Simulation summary

Compound & Space group & System & Method & Remark & Result & observed \\
\hline
PbVO3 & P4mm & +1.6% biaxial strain in the (110) plane & DFT (r2SCAN) & - & volume per atom 14.0 Å3/atom & unstrained PbVO3 (P4mm): volume 13.53 Å³/atom (300 K, diffraction) \\
ordered Cd$_{0.5}$Zn$_{0.5}$Se & P3m1 & -0.5% biaxial strain in the (0001) plane & DFT-PBE & - & E$_{strain}$ 0.444 meV per atom; mean in-plane stress σ$_∥$ (positive = tensile) -0.457 GPa & - \\
Mn$_2$ZnAl & P4/mmm & -1.6% uniaxial strain along [001] & DFT-PBE & - & net magnetic moment μ 1.26 Bohr magnetons per atom & - \\
LiCoFeF6 & P321 & - & PBE+U & - & a-axis length 8.768 Å; c lattice constant 4.636 Å & - \\
SrZrO$_3$ & Cmcm & - & DFT (r2SCAN) & doubtful: it includes the strain energy of another functional's geometry & formation enthalpy -3.64 eV/atom & SrZrO3 (Pnma): formation enthalpy -1767.3 kJ/mol (298 K) \\
Zr$_3$Ge$_3$N$_8$ & Imm2 & +2% uniaxial strain along [001] & DFT-PBE & - & conduction-band effective mass 0.27 m_e & - \\
Al2Sn & I4/mmm & - & rev-vdW-DF2 & doubtful: it relaxed to a cell whose proportions differ from the given one's by over 8%; without LO-TO splitting & highest Γ-point phonon frequency 224 1/cm & - \\
RuFeBr$_6$ & - & free-standing 2D crystal, -1.6% biaxial strain in its plane & DFT-PBE & - & net magnetic moment μ 0.61 Bohr magnetons per atom & - \\
Au$_7$Ag & Pmmm & - & DFT (r2SCAN) & - & electronic density of states at the Fermi level N(E$_F$) 0.270 states/eV per atom & - \\
ordered ZrSe$_{1.5}$S$_{1.5}$ & - & free-standing 2D crystal & DFT (LDA) & - & calculated band-gap energy 0.31 eV & - \\
FeIrNi & Imm2 & - & DFT-PBEsol & not the ground state; doubtful & DOS within ~0.2 eV of E$_F$ 1.236 states/eV per atom; average Fermi velocity 2.816 10⁵ m/s & - \\
KCoO$_2$ & I$\bar{4}$ & -1.5% biaxial strain in the (001) plane & DFT-PBE & - & calculated band-gap energy 0.00 eV & - \\